GaB₅N₅P (P3m1)
functional: r²SCAN+D3(BJ)
density of states within about 0.4 eV of the Fermi level: 0.129 states/eV per atom

fcc platinum
functional: PBEsol
remark: doubtful
bulk modulus: 284 GPa
lab value: bulk modulus = 278.3 GPa (298 K, isothermal)

Sc₂ZrNbAg₄ (Pmm2)
functional: r2SCAN
volume: 19.1 Å³/atom

Hf₂NbVO₈ (Cmm2), under uniaxial strain of -3% in the [100] direction
functional: LDA
net moment: 0.17 μB/atom

MnFeAs (P6̄2m), -0.75% (101̄0) biaxial strain
functional: PBE
calculated band gap: 0.00 eV

WMoS₆ (Amm2)
functional: PBEsol
lowest optical phonon at the zone centre (negative if imaginary): -71.80 cm⁻¹

hcp Sc (P63/mmc)
functional: PET-OMat-S (machine-learned potential)
volume: 24.7 Å³/atom
lab value: volume = 24.97 Å³/atom (diffraction)

YTaFe4 (P-6m2), spins ferromagnetic
functional: LDA
net moment: 0.95 μB/atom

MgSiN₂ (magnesium silicon nitride) (P3m1), +1% (0001) biaxial strain
functional: HSE06
calculated band gap: 2.62 eV
lab value: unstrained MgSiN2 (Pna21): band gap = 5.6 eV (X-ray emission and absorption)

Fe₃Se₄ (triiron tetraselenide) (C2/m), ferromagnetic
functional: PBEsol
density of states within about 0.4 eV of the Fermi level: 0.891 states/eV per atom
spin polarisation near the Fermi level: -20.52 %
largest spin moment on one atom: 1.174 μB
lab value: Fe3Se4 (monoclinic, pseudo NiAs type, C2/m): ordered moment = 2.89 μB (powder, for Fe, 4.2 K, Fe(1) site, 2(c), neutron diffraction)

ZB gallium monoarsenide, under uniaxial strain of +1% in the [111] direction
functional: GW (G0W0@PBE)
calculated smallest direct gap: 0.900 eV
lab value: unstrained GaAs (zincblende, F-43m): band gap = 1.43 eV

ZrBeSi (P63/mmc), +1.5% biaxial strain in the (10-10) plane
functional: r2SCAN
lowest optical phonon at the zone centre (negative if imaginary): 170.7 cm⁻¹

SnWO₅ (Amm2), (010)-plane biaxial strain: +2%, cell clamped out of plane
functional: PBEsol
remark: doubtful: the gap is so narrow that the bands may be crossed or inverted
calculated band gap: 0.02 eV

Fe (elemental iron) (Fm3̄m)
functional: SCAN
remark: doubtful
net moment: 2.79 μB/atom
lab value: Fe (bcc, Im-3m): saturation moment per atom = 2.2 μB (0 K)

SrAl₂Si₂ (P3̄m1), at 2 GPa
functional: AM05
density of states within about 0.2 eV of the Fermi level: 0.150 states/eV per atom

cubic Laves phase HfNi₂
functional: MACE-MPA-0 (machine-learned potential)
energy of formation: -0.48 eV/atom

GeSi₄C₅ (I4̄m2), under uniaxial strain of +2.4% in the [110] direction
functional: PBEsol
mean transverse strain: -0.589 %

shandite-type Ni3Sn2S2 (R-3m), +1% biaxial strain in the (10-10) plane, other dimensions held
functional: rev-vdW-DF2
density of states within about 0.2 eV of the Fermi level: 0.514 states/eV per atom

MoWO₅ (Amm2)
functional: PET-OMAD-S (machine-learned potential)
bulk modulus: 228 GPa

Cd3Zn3S5Te (P3m1)
functional: Stillinger-Weber (force field)
remark: without LO-TO splitting
top optical phonon: 443 cm-1

BaCu2S2 (I4/mmm)
functional: PBE+D3
volume: 19.0 Å³/atom
lab value: BaCu2S2 (Pnma): volume = 19.67 Å³/atom (diffraction)

ScTiInC (P6̄m2), strained +1.8% in shear between [0001] and [112̄0]
functional: PBE
density of states within about 0.2 eV of the Fermi level: 0.625 states/eV per atom
energy relative to the unstrained cell: 0.937 meV/atom
shear stress: 0.989 GPa

CaSn₂ZnO₄ (P4mm)
functional: rVV10
mean electron mass: 0.52 m_e

NbTeF₂ (P4/mmm), +3.6% (001) biaxial strain
functional: LDA
volume: 22.5 Å³/atom